Simulation summary

nickel silver oxide Ni3AgO4 (Fm-3m) / r2SCAN meta-GGA / maximum site-projected spin moment 0.510 Bohr magnetons
manganese oxide MnO2 (Pnnm) / r2SCAN meta-GGA / maximum site-projected spin moment 2.707 Bohr magnetons [lab value: MnO2 (P42/mnm): ordered moment = 2.34 μB (for Mn)]